Calculated properties

| crystal | symmetry | system | functional | remark | result | experiment |
|---|---|---|---|---|---|---|
| gas-phase reaction Ru(acnac)3 → Ru(acnac)2 + acnac | - | acnac: 4-methylamino-3-penten-2-onato | a collision-limit estimate on PBE0-D3(BJ) | not checked against measurements | log10 of the upper-bound first-order rate constant (s⁻¹) in the high-pressure limit at 200 °C -11.9; log10 of the upper-bound first-order rate constant (s⁻¹) in the high-pressure limit at 300 °C -6.0; log10 of the upper-bound first-order rate constant (s⁻¹) in the high-pressure limit at 400 °C -1.9 | - |
| AlRu | Pm-3m | - | DFT-r2SCAN | - | cell parameter a 2.981 Å | a = 2.992 Å (quoted from Fleischer et al.) |
| O adatom on a bare Ti(0001) slab | - | areal density of adsorbates: 0.84 nm⁻² | r2SCAN+rVV10 | this method missed its lab check; the slab's magnetism is unchecked; the slab's magnetism is probably much exaggerated | energy of adsorption, negative when adsorption is favorable -8.89 eV; adsorption energy relative to ½ O2 -6.06 eV | - |
| reaction Cu(dmap)2* + O* → Cu(CH3N(CH3)CH2C(CH3)O)(dmap)* + OH* on Cu(111) | - | dmap: 1-dimethylamino-2-propoxide | harmonic transition-state theory on RPBE//rev-vdW-DF2 | - | log₁₀(k_1/s⁻¹), forward step, per site with θ = 1 for each adsorbed reactant, T = 200 °C 6.0; log₁₀(k_1/s⁻¹), forward step, per site with θ = 1 for each adsorbed reactant, T = 300 °C 7.3; log₁₀(k_1/s⁻¹), forward step, per site with θ = 1 for each adsorbed reactant, T = 400 °C 8.2; common logarithm of the rate constant of the back reaction in s⁻¹ per site, at 300 °C and unit coverages -0.3 | - |
| hydroxylated (-111) surface of monoclinic HfO2 (2.3 terminal OH/nm², 2.3 bridging OH/nm², 2.3 H2O/nm²) | - | surface Hf atom (bonded to 6 O; 2.1 Å below the surface's top heavy atom; one of 3 alike) | HSE06 ΔSCF on r2SCAN+rVV10 geometries | its lab check passed, but had no case like this; less sure for a transition metal in a compound | ΔE_B(Hf 4f7/2) relative to the substrate line 0.30 eV | - |
| H_i in a-In-Zn-O (In:Zn = 5:1) | - | Δμ = 0 relative to ½H2, E_F = CBM, sample 1 with 174 atoms | DD-PBE0 | a learned potential made the glass; not checked against measurements | min. E_f over sites (charge state +1) -1.23 eV; formation energy at the most stable site in charge state -1 (hydride only at charge -1) 0.63 eV | - |
| P21/c Hf0.5Zr0.5O2 with 6.25% of the cations replaced by Ho, charge-balanced by O vacancies at 1.56% site concentration | - | fully relaxed, single Hf15Zr15Ho2O63 SQS | r2SCAN+rVV10 | - | Ho effective coordination number 6.8; average bond length of Ho 2.268 Å; Hf effective coordination number 6.6; average bond length of Hf 2.123 Å; Zr effective coordination number 6.6; average bond length of Zr 2.138 Å | - |
| Cl2 adsorption on fluorinated β-Ga2O3(010) (2.9 F_t and 8.7 F_br per nm²) | - | intact molecule, surface coverage 0.73 nm^-2 | r2SCAN+rVV10 | not checked against measurements; the surface is metastable, as it has a lower form | energy of adsorption, negative when adsorption is favorable -0.67 eV | - |
| GaInZnO4 | R3m | Ir replacing Ga (Ir_Ga), optimal growth conditions for doping, Ir at 0 eV and Ga at -3.27 eV on a chemical-potential scale where the pure elements are 0 | r2SCAN with HSE06 band edges | the defect may not keep this charge in a larger cell; not checked against measurements | ΔE_f(q = -2) with the Fermi energy at the VBM 9.27 eV | - |
| WCl5 adsorbed on amorphous SiO2 with 4.1 Si-CH3 per nm² | - | coverage 0.69 per nm², intact | ωB97M-V//r2SCAN+rVV10 | not checked against measurements; one small patch, and a learned potential made the glass | energy of adsorption, negative when adsorption is favorable -0.68 eV | - |
| gas-phase reaction TaCl4(NHEt) → TaCl4 + NHEt | - | - | PBE0-D3(BJ) | - | length of the Ta-N bond to the dissociating ligand before dissociation 1.929 Å; Wiberg-Mayer bond order to the leaving group (total) 1.19; inverse compliance constant of the breaking bond 389 N/m; Σq_Bader over the atoms of the leaving ligand, reactant state -0.37 e; electronic dissociation energy with fragments kept at their geometries in the reactant 424 kJ mol⁻¹ | - |
| cubic GaP | - | H interstitial (H_i), charge -1, atom: P with 4 Ga at 2.35 to 2.68 Å, 4.4 Å from the defect | r2SCAN ΔSCF | such values missed their lab check, which had only other elements | P 2p XPS chemical shift relative to the defect-free host -0.69 eV; initial-state contribution to the P 2p core-level shift relative to the perfect crystal -0.64 eV; final-state contribution to the P 2p core-level shift relative to the perfect crystal -0.05 eV | - |
| gas-phase dissociative ionization e⁻ + BH(NEt2) → BH⁺ + NEt2 + 2 e⁻ | - | - | CCSD(T)//ωB97X-D3(BJ) | not checked against measurements | thermodynamic threshold energy at 0 K 14.28 eV | - |
| diamond-cubic Ge | - | substitutional W atom (W_Ge), charge q = 0, 2S = 2 | DFT-r2SCAN | - | onsite force constant Φ_ii of the tungsten atom along any direction 15.9 eV/Å² | - |
| model 2 of a 4H-SiC slab with SiO2-covered polar surfaces | - | C atom (bonded to 3 Si at 1.79 to 1.80 Å; 0.0 Å from the defect's centre; 0.8 Å into the 4H-SiC from the interface at the C face (000-1) of 4H-SiC) at a C dangling bond (backed by three Si) (charge -1; 0.8 Å into the 4H-SiC from the interface at the C face (000-1) of 4H-SiC) in a stack | HSE06 ΔSCF | atoms' shifts narrowly missed their lab check; one small model of the interface | C 1s binding energy shift with respect to the average in the interior of defect-free 4H-SiC -1.99 eV | - |
| gaseous SbEt3 | - | name: triethylantimony | ωB97X-D3(BJ) | - | Hirshfeld atomic charge of Sb 0.24 e; Hirshfeld charge of each ethyl fragment -0.08 e | - |
| amorphous MoO3 with 4.1 OH per nm² (a model of molybdenum's native oxide) | - | reaction [C4H9S]* + HfCl4 → Cl* + [C4H9S]HfCl3 at a full inhibitor layer of butanethiol (bound by BuSH + OH* → C4H9S* + H2O; 4.1 per nm²), less one molecule per cell,, 1.46 nm² cell | r2SCAN+rVV10 | not checked against measurements; one patch of a glass that a learned potential made | reaction energy from the separated reactants to the separated products 0.71 eV | - |
| SiH3 adsorbed on Mo(110) precovered with 1.7 (CH3)3CN per nm² | - | 1.75 nm² cell | RPBE//rev-vdW-DF2 | the same calculation in rev-vdW-DF2 missed its lab check on clean surfaces; an adsorbed state may be short-lived; the clean surface's cell may differ in width | shift in adsorption energy vs. the clean surface (positive if weaker) -0.02 eV | - |
| gaseous SnH2F | - | name: fluorodihydridotin | B2GP-PLYP-D3(BJ)//ωB97X-D3(BJ) | not checked against measurements | vertical ionization energy 9.05 eV; adiabatic ionization potential 8.04 eV; electron affinity at the fixed neutral geometry 1.73 eV; adiabatic electron affinity (EA_a) 2.33 eV; VDE (anion) 2.78 eV | - |
| gas-phase dissociation Hf(NEtMe)2 → Hf(NEtMe) + NEtMe | - | - | PBE0-D3(BJ)//ωB97X-D3(BJ) | not checked against measurements | bond dissociation energy D_0 3.68 eV | - |
| clean NiSi(010) (Pnma setting, b the shortest axis) | - | Cl atom (in Cl2P; bonded to P, and to Ni of the surface) of reacted PCl3 (split into Cl2P (on Ni and Si) and Cl (on Si)), adsorbed at an areal density of 0.89/nm² | PBEsol ΔSCF on r2SCAN+rVV10 geometries | its lab check passed, but had no case like this; the thin slab distorts; the surface is metastable, as it has a lower form; other products may be lower | chlorine 2p3/2 electron binding energy below the Fermi level after calibration against a single experimental peak 199.39 eV | - |
| clean Ru(0001) | - | dicarbonyl(cyclopentadienyl)cobalt adsorbed on a full inhibitor layer of aniline (bound by aniline → C6H6N* + ½ H2; 1.9 per nm²), 1.57 nm² supercell | r2SCAN+rVV10 | - | nearest-neighbor distance from the molecule's C to surface Ru 2.07 Å; vertical position of the precursor's Co atom relative to the topmost non-hydrogen atom of the unperturbed layer, positive above 0.2 Å; Bader net charge of the adsorbate -1.35 e | - |
| H-atom loss on electron ionization of gaseous ReO3H (products: ReO3⁺ + H + 2 e⁻) | - | - | ωB97M-V//ωB97X-D3(BJ) | not checked against measurements | thermodynamic threshold energy at 0 K 14.19 eV | - |
| pyrrole adsorbed on bare Si(100), with buckled dimers (p(2×2)) | - | intact molecule, surface coverage 0.85 nm^-2 | r2SCAN+rVV10 | this method missed its lab check | energy of adsorption, negative when adsorption is favorable -1.89 eV | - |